Computed values

Calculations on wurtzite ZnO in P63mc with PW91 yield a calculated band gap of 0.75 eV. In the lab, it shows a band gap of 3.2 eV (wurtzite). With LDA, we obtain for YGaN2 in P3m1 (remark: doubtful) a hole mass (harmonic mean over directions) of 5.914 m_e. With PBE+D3(BJ), we obtain for Cd4Se3S in P-43m (remark: doubtful: it includes the strain energy of another functional's geometry) an energy of formation of -0.57 eV/atom. Calculations on GaAl2N3 in I4/mmm (+1% [100] uniaxial strain) with HSE06@PBE yield a calculated band gap of 3.88 eV. When GaAl2N3 (alloy, P63mc) is measured, the band gap is 4.87 eV (film, optical transmittance and reflectance). With LDA, we obtain for TiNiGe half-Heusler (pressurized to 3 GPa) a mean electron mass of 0.86 m_e. With PBE0@PBE, we obtain for hexagonal zinc selenide a calculated smallest direct gap of 3.185 eV. When it is measured, the band gap is 2.8 eV (wurtzite, 300 K, direct). With PBEsol, we obtain for PbAs2O6 in P-31m (fixed PbSb2O6 cell) (remark: doubtful; without LO-TO splitting) a top optical phonon of 642 cm-1. Calculations on BaSr in P4/mmm with r2SCAN yield a volume of 62.0 Å³/atom. With PBEsol, we obtain for boron nitride in F-43m ((111) in-plane biaxial strain of +2%) a bulk modulus of 336 GPa. As measured, unstrained BN (c-BN, F-43m) has a bulk modulus of 398.6 GPa. Calculations on MgGeN2 in P3m1 (-3% biaxial strain in the (0001) plane) with r2SCAN yield an energy relative to the unstrained cell of 25.71 meV/atom and a mean in-plane stress, positive in tension of -11.86 GPa. With PBE, we obtain for CsCl-type HfRu a density of states within about 0.2 eV of the Fermi level of 0.230 states/eV per atom, a mean Fermi velocity of 6.894 10⁵ m/s, a shear modulus (Hill average) of 97.96 GPa, a Young's modulus (Hill average) of 252.2 GPa, an elastic constant C11 of 374.7 GPa and an elastic constant C12 of 108.5 GPa. Calculations on zinc telluride (+1% [111] uniaxial strain) with PBEsol yield a bulk modulus of 51 GPa. Experimentally, unstrained ZnTe (cubic ZnS type, F-43m) has a bulk modulus of 51 GPa (mean cation polyhedral modulus, equals crystal's by symmetry). With PBEsol, we obtain for lutetium in P63/mmc (pressurized to 2 GPa) a volume of 26.5 Å³/atom. When Lu (P63/mmc) at ambient pressure is measured, the volume is 29.69 Å³/atom (diffraction). With PBEsol, we obtain for Mg3Sb2 in P-3m1 a lattice constant a of 4.554 Å, a lattice constant c of 7.187 Å, a density of 4.070 g/cm³ and a mean distance to the nearest neighbour of 2.877 Å. Experiment gives Mg3Sb2 (P-3m1) a = 4.582, c = 7.244 Å (hexagonal) and a density of 4.088 g/cm³ (298 K). Calculations on AlB2-type ScB2 in P6/mmm with SevenNet-0 (machine-learned potential) yield an energy of formation of -0.88 eV/atom. Measurements on ScB2 (P6/mmm) find a formation enthalpy of -307 kJ/mol (298 K, solute-solvent drop calorimetry). With PBEsol, we obtain for silver a bulk modulus of 119 GPa. Measurements on Ag (Fm-3m) find a bulk modulus of 103.6 GPa (fcc, 298 K). With PBE0@PBE, we obtain for potassium chloride (pressurized to 4 GPa) a calculated smallest direct gap of 7.923 eV. Experiment gives KCl (Fm-3m) at ambient pressure a band gap of 8.7 eV (single crystal, direct). Calculations on VWCP in R3m with PBEsol yield a volume of 11.8 Å³/atom. Calculations on TiHfCN in P4/mmm with MACE-MPA-0 (machine-learned potential) yield a bulk modulus of 275 GPa. Calculations on antifluorite lithium selenide with PBEsol yield a volume of 17.5 Å³/atom. In the lab, it shows a volume of 18.05 Å³/atom (diffraction). Calculations on rocksalt yttrium nitride with PBEsol yield a bulk modulus of 171 GPa. Calculations on FeSb in P63/mmc with PBEsol (remark: not the ground state) yield a net moment of 0.56 μB/atom. With PET-OMAD-S (machine-learned potential), we obtain for Sc2TiB6 in R-3m a volume of 9.3 Å³/atom. Calculations on TiMo in Cmmm with LDA yield a volume of 15.1 Å³/atom.